Simulation summary

tetragonal La2Pd4In3Si (P-4m2) / SevenNet-0 (machine-learned potential) / volume 22 Å³/atom
Ba2Au3 (R-3m) / r2SCAN / volume 32 Å³/atom
monoclinic Tl2RuCl2Br4 (C2/m), -0.75% isotropic strain within the (010) plane / SOGGA / volume 26 Å³/atom
InGa4Sb5 (Cm) / r2SCAN / volume 30 Å³/atom
orthorhombic W2AlPt (Pmmm) / r2SCAN / volume 15 Å³/atom
trigonal Mo3VSe3Te5 (P3m1), 3 GPa / rev-vdW-DF2 / volume 22 Å³/atom
triclinic CaAg2SnSSe3 (P1) / PBEsol / volume 25 Å³/atom
orthorhombic AgAuS (Ima2), ordered, space group P1, 50% unlike pairs / HSE06+D3 / volume 23 Å³/atom
orthorhombic FeCuGe (Cmcm) / HSE06 / volume 14 Å³/atom
tetragonal LaPdSb2 (P4/nmm) / SevenNet-l3i5 (machine-learned potential) / volume 26 Å³/atom
orthorhombic Ag3GeTe4 (Pmn21) / SevenNet-l3i5 (machine-learned potential) / volume 32 Å³/atom
Ta2Re4W (C2/m) / r2SCAN-L / volume 16 Å³/atom
H4MnSb3NS6 (R3) / PET-OMat-S (machine-learned potential) / volume 20 Å³/atom
tetragonal IrGa4Al (I4/mcm), -3.6% isotropic strain within the (001) plane / r2SCAN+rVV10 / volume 16 Å³/atom
Cd4ZnSTeSe3 (C2) / PBEsol / volume 27 Å³/atom
monoclinic Pb2WTiO6 (C2/m) / TM / volume 13 Å³/atom
triclinic ReWCr10 (P-1) / r2SCAN+rVV10 / volume 12 Å³/atom
cubic TaMo15 (Pm-3m), +1% isotropic strain within the (001) plane / EAM (force field) / volume 16 Å³/atom
chromium gallium carbide MAX phase / BLYP / volume 12 Å³/atom
tetragonal Zn7CuO8 (P4/mmm), +1% isotropic strain within the (110) plane / PBEsol / volume 10 Å³/atom
cubic CrMn2Pd (Fm-3m) / LDA (remark: doubtful) / volume 12 Å³/atom
fcc metallic silver, -0.75% isotropic strain within the (110) plane / r2SCAN / volume 17 Å³/atom; vs lab value: unstrained Ag (Fm-3m): volume 16.87 Å³/atom (diffraction)
YGaN2 (R-3m) / LAK / volume 12 Å³/atom
HfRh4In2Si (P4/mmm), +2% biaxial strain in the (001) plane / PET-OMat-S (machine-learned potential) / volume 16 Å³/atom
trigonal Bi2SbTe3 (P-3m1) / r2SCAN+D3(BJ) / volume 34 Å³/atom
tetragonal ScV2Ga4 (I4/mmm) / r2SCAN+rVV10 / volume 15 Å³/atom
C6H10Cl4N4Sn (P-1), at 1 GPa / rVV10 / volume 13 Å³/atom
orthorhombic Pt6FeCo5 (Immm) / PBEsol / volume 13 Å³/atom
rhombohedral RuPt2AgCu4 (R-3m), +1% isotropic strain within the (11-20) plane / PBEsol / volume 13 Å³/atom
monoclinic C5H8N4O4 (Cc), 2 GPa / r2SCAN+D3(BJ) / volume 8 Å³/atom; vs lab value: C5H8N4O4 (Cc) at ambient pressure: volume 9.56 Å³/atom (293 K, diffraction)
trigonal Ni5Au3In4 (P3m1) / PBEsol / volume 15 Å³/atom
V3S2Te4 (P3m1) / rev-vdW-DF2 / volume 23 Å³/atom